| Formula | Symmetry | Method | Bulk modulus B0 [GPa] | experiment |
|---|---|---|---|---|
| AuAlTe2 | R3m | SevenNet-0 (machine-learned potential) | 45 | - |
| MnFe3Pt5Ni7 | P2 | PET-OMat-S (machine-learned potential) | 165 | - |
| ordered InP0.5Sb0.5 | R3m | PET-MAD-S 1.6 (machine-learned potential) | 51 | - |
| ordered Mg0.25Zn0.25Cd0.5O | Amm2 | DFT (PBEsol) | 118 | - |
| HfZr5 | P6/mmm | PET-OMAD-S (machine-learned potential) | 89 | - |
| In6P4SbAs | C222 | PET-OMAD-S (machine-learned potential) | 57 | - |
| cubic indium(III) phosphide | F-43m | CHGNet 0.3.0 (machine-learned potential) | 44 | bulk modulus = 71 GPa (from measured elastic constants) |
| NaLaGa8 | C2/m | DFT (PBE) | 52 | - |